Computed values

orthorhombic KScNb2O6 (space group Amm2), at the lattice parameters of KScTi2O6 by PW91 => theoretical band gap Eg 0.00 eV
orthorhombic GeHf2O6 (space group C222) by HSEsol => theoretical band gap Eg 5.91 eV
L10 CoPt, spin polarization neglected by PBE => theoretical band gap Eg 0.00 eV; vs experimental value: CoPt (phase not stated): band gap = 0 eV (metallic, no gap)
bcc indium metal by PBEsol+SOC => theoretical band gap Eg 0.00 eV; vs experimental value: In (I4/mmm): band gap = 0 eV (a metal, no gap)
wurtzite carborundum, under biaxial strain of +3% in the (0001) plane, other dimensions fixed by GW (G0W0@PBE) => theoretical band gap Eg 3.25 eV; vs experimental value: unstrained SiC (P63mc): band gap = 3.33 eV (optical)
rhombohedral MgCdS2 (space group R3m) by HSE06@PBE => theoretical band gap Eg 2.89 eV
hexagonal MoSSe (space group P-6m2) by B3LYP => theoretical band gap Eg 1.56 eV; vs experimental value: MoSSe (Janus 1H monolayer, P3m1): optical gap = 1.75 eV (monolayer, 77 K, photoluminescence)
orthorhombic Ru3Ir (space group Pmm2), under biaxial strain of +4.5% in the (001) plane, other dimensions fixed by PBEsol => theoretical band gap Eg 0.00 eV